First-principles data

We ran LDA on orthorhombic BRe₃ (Cmcm) and found that its lattice constant a is 2.865 Å, its lattice constant b is 9.284 Å and its lattice constant c is 7.234 Å. Experimentally, it has a = 2.89, b = 9.313, c = 7.258 Å (diffraction, on the paper's own axes).
When orthorhombic BaGd₂O₅Zn (Pnma) is calculated with r2SCAN, with HSE06's ε∞, the static dielectric constant is 21. Experiment gives it a static permittivity of 17.2 (ceramic, at 9.8 GHz).